Calculated properties

W (space group Im-3m, #229) was studied in PBEsol, where its crystallographic density Dx equals 19.46 g/cm³, its mean nearest-neighbour (NN) spacing equals 2.732 Å, its a-axis length equals 3.154 Å and its mean distance d_avg of the 8 nearest atoms from the W site equals 2.732 Å. When it is measured, the density is 19.4 g/cm³ (bcc, 293 K) and a = 3.165 Å (cubic, 293 K, asymmetric X-ray film method). rhombohedral LaAlO3 (space group R-3c) was studied in PBE, where its crystallographic density Dx equals 6.395 g/cm³, its mean nearest-neighbour (NN) spacing equals 2.034 Å, its a-axis length equals 5.404 Å, its cell length c equals 13.18 Å and its mean distance d_avg of the 6 nearest atoms from the Al site equals 1.919 Å. As measured, it has a density of 6.51 g/cm³ (pseudocubic perovskite, single crystal, 298 K) and a = 5.365, c = 13.111 Å (neutron powder diffraction). Within PBEsol, beta-Si3N4 (space group P63/m) is found to have a crystallographic density Dx of 3.179 g/cm³, a mean nearest-neighbour (NN) spacing of 1.736 Å, an a-axis length of 7.625 Å, a cell length c of 2.910 Å and a shortest interatomic distance involving Si of 1.733 Å. Measurements on Si3N4 (P63/m) find a density of 3.187 g/cm³ (β, X-ray density) and a = 7.59, c = 2.9 Å (β). Within PBE, Al2Cd3Pt3 (space group Pmm2, #25) is found to have a crystallographic density Dx of 11.04 g/cm³, a mean nearest-neighbour (NN) spacing of 2.586 Å, an a-axis length of 4.069 Å, a cell parameter along the b axis of 7.688 Å, a cell length c of 4.694 Å and a mean distance d_avg of the 4 nearest atoms from the Al site of 2.510 Å. ScAlO3 (space group Pnma, #62) was studied in PBE, where its crystallographic density Dx equals 3.682 g/cm³, its mean nearest-neighbour (NN) spacing equals 1.854 Å, its a-axis length equals 5.143 Å, its cell parameter along the b axis equals 8.205 Å, its cell length c equals 5.128 Å and its mean distance d_avg of the 8 nearest atoms from the Al site equals 2.388 Å. When it is measured, the density is 4.28 g/cm³ (perovskite) and a = 5.232, b = 7.205, c = 4.937 Å (283 K, diffraction, on the paper's own axes). WCoPtNi (space group Pmmm) was studied in PBEsol, where its crystallographic density Dx equals 16.25 g/cm³, its mean nearest-neighbour (NN) spacing equals 2.564 Å, its a-axis length equals 3.529 Å, its cell parameter along the b axis equals 3.722 Å, its cell length c equals 3.864 Å and its mean distance d_avg of the 12 nearest atoms from the W site equals 2.621 Å. HfNbNi6 (space group P-6m2) was studied in PBEsol, where its crystallographic density Dx equals 10.67 g/cm³, its mean nearest-neighbour (NN) spacing equals 2.493 Å, its a-axis length equals 5.131 Å, its cell length c equals 4.255 Å and its mean distance d_avg of the 12 nearest atoms from the Nb site equals 2.591 Å. PrOI (space group P4/nmm, #129) was studied in PBE, where its crystallographic density Dx equals 5.641 g/cm³, its mean nearest-neighbour (NN) spacing equals 2.715 Å, its a-axis length equals 4.059 Å, its cell length c equals 10.14 Å and its mean distance d_avg of the 18 nearest atoms from the I site equals 4.119 Å. When it is measured, a = 4.086, c = 9.162 Å (diffraction). Within PBE, fcc Nb is found to have a crystallographic density Dx of 8.256 g/cm³, a mean nearest-neighbour (NN) spacing of 2.979 Å, an a-axis length of 4.212 Å and a mean distance d_avg of the 12 nearest atoms from the Nb site of 2.979 Å. When Nb (cubic, Im-3m) is measured, the density is 8.55 g/cm³. PtLa2GeO6 (space group R-3, #148) was studied in PBEsol, where its crystallographic density Dx equals 8.471 g/cm³, its mean nearest-neighbour (NN) spacing equals 2.044 Å, its a-axis length equals 5.783 Å, its cell length c equals 13.03 Å and its mean distance d_avg of the 6 nearest atoms from the Ge site equals 1.924 Å. ZrSi (space group Cmcm, #63) was studied in PBE, where its crystallographic density Dx equals 4.790 g/cm³, its mean nearest-neighbour (NN) spacing equals 2.753 Å, its a-axis length equals 3.740 Å, its cell parameter along the b axis equals 6.471 Å, its cell length c equals 6.836 Å and its mean distance d_avg of the 10 nearest atoms from the Zr site equals 3.083 Å. Experiment gives it a = 3.752, b = 9.9, c = 3.749 Å (powder, Debye-Scherrer X-ray diffraction, on the paper's own axes). Experiment gives ZrSi (B27 orthorhombic, Pnma) a density of 5.56 g/cm³. rock-salt ScN (space group Fm-3m) (-1.2% uniaxial strain along [110]) was studied in PBEsol, where its crystallographic density Dx equals 4.433 g/cm³, its mean nearest-neighbour (NN) spacing equals 2.221 Å, its smallest first-neighbour distance of nitrogen equals 2.221 Å, its maximum first-shell N–neighbour separation r_max equals 2.238 Å and its average lateral strain equals 0.227 %. Measurements on unstrained ScN (B1, Fm-3m) find a density of 4.21 g/cm³.